γ-AlTi in P4/mmm by PET-OMAD-S (machine-learned potential) -> formation energy -0.4 eV per atom [experimental value: formation enthalpy -72.7 kJ/mol, or -0.377 eV per atom]
tetragonal NbP in I4_1md by RPBE -> bulk elastic modulus 180 GPa [experimental value: bulk modulus 207 GPa (synchrotron XRD in a diamond anvil cell)]
orthorhombic NbIr2VO8 in Imm2 by DFT-PBEsol -> formation energy -1.8 eV per atom
cubic GaLiCs2Cl6 in Fm-3m, under 4 GPa by DFT-PBEsol -> average volume per atom 23 A^3/atom